When NbRh (P2/m) (at a pressure of 6 GPa) is calculated with HSE06, the volume is 15.1 A^3/atom. In the lab, NbRh (P4/mmm) at ambient pressure shows a volume of 15.38 Å³/atom (diffraction).
We ran LDA on CsSnP (R3m) and found that its volume is 31.5 A^3/atom.
When MoNi2 (Fd-3m) is calculated with LDA, the volume is 11.5 A^3/atom.
We ran r²SCAN on Li2TeO3 (lithium tellurite) (P321) and found that its volume is 12.9 A^3/atom. In the lab, Li2TeO3 (C2/m) shows a volume of 27.53 Å³/atom (diffraction).
When CdSnPAs (I212121) (+1% biaxial strain in the (100) plane) is calculated with PBEsol, the volume is 26.6 A^3/atom.
When TiTe2 (titanium ditelluride) (I4/mmm) is calculated with rVV10, the volume is 26.3 A^3/atom. Experimentally, TiTe2 (P-3m1) has a volume of 26.76 Å³/atom (diffraction).
When CdS (cadmium sulphide) (C2) is calculated with r2SCAN+D3(BJ) (remark: doubtful), the volume is 19.9 A^3/atom. When CdS (F-43m) is measured, the volume is 24.81 Å³/atom (diffraction).
We ran PBEsol on Cs2Cd2SSe2 (C2/m) (+2% biaxial strain parallel to (100)) and found that its volume is 33.3 A^3/atom.
We ran HISS on Cd5SnS4Se2 (P-3m1) and found that its volume is 21.6 A^3/atom.
We ran PBEsol on Ga2SeTe2 (Cc) (-0.5% biaxial strain parallel to (010)) and found that its volume is 28.7 A^3/atom.
We ran PET-OMAD-S (machine-learned potential) on In2S2Se (Imm2) and found that its volume is 26.7 A^3/atom.
When Ti2IrAl5 (C222) is calculated with PBEsol, the volume is 15.0 A^3/atom.